Simulation summary

PBEsol predicts that C1 La1 Re2 Si2 Y1 (#8) has a mean atomic volume of 17.6 A^3/atom. WC gives Co1 Ge1 Pt3 Si3 (#6) (biaxial ε∥ = -2.4%, (010) plane) a mean density of states in a window of roughly ±0.2 eV centred on EF of 0.273 states/eV per atom. PET-MAD-S 1.6 (machine-learned potential) predicts that C4 Mo1 Ti3 (#166) has a polycrystalline shear modulus in the Voigt-Reuss-Hill approximation of 164.4 GPa, an E_Hill of 404.9 GPa, a single-crystal elastic constant C11 of 466.4 GPa, a single-crystal elastic constant C12 of 137.9 GPa, a single-crystal elastic constant C13 of 155.0 GPa and a single-crystal elastic constant C33 of 434.7 GPa. r2SCAN+rVV10 gives VTe2 (P63mc) (+0.75% biaxial strain in the (0001) plane) (remark: doubtful) a magnetic moment per atom of 0.44 Bohr magnetons per atom. HSE06+D3 predicts that CH4N2Se (#113) has a D_calc of 1.854 g cm⁻³, a mean distance to the closest neighbouring atom of 1.159 angstrom, a unit-cell edge length c of 5.704 angstrom and an average first-shell bond length around the Se site of 1.862 angstrom. PBEsol+SOC gives CuPt-ordered Ga2PAs (pressure: 1 GPa) a conduction-band effective mass of 0.10 mₑ. mBEEF predicts that H46 N2 O2 Si20 Zn2 (#2) (remark: doubtful: it includes the strain energy of another functional's geometry) has a ΔEf of -0.14 eV/atom. r2SCAN gives Y2Au2ZnHg2 (P1) a mean atomic volume of 21.6 A^3/atom. HSE06 predicts that C4 Mo1 Si1 W2 (#156) (P3m1 ordered phase, 20% dissimilar pairs) has a mean density of states in a window of roughly ±0.4 eV centred on EF of 0.372 states/eV per atom. PBEsol gives Al2 Cr1 In1 (#139) a ΔEf of 0.09 eV/atom. LDA predicts that L12 Fe3Ge (biaxial ε∥ = +2%, (001) plane) has a magnetic moment per atom of 1.56 Bohr magnetons per atom. When unstrained Fe3Ge (Pm-3m) is measured, the net moment is 1.65 μB/atom (by magnetisation measurements). r2SCAN gives N4 Nb1 Ta3 (#44) (biaxial ε∥ = +0.5%, (010) plane) a length of lattice vector a of 2.958 angstrom, a cell parameter along the b axis of 11.52 angstrom, a unit-cell edge length c of 5.124 angstrom, a D_calc of 13.15 g cm⁻³, a mean distance to the closest neighbouring atom of 2.229 angstrom and a minimum first-shell distance around Nb of 2.241 angstrom.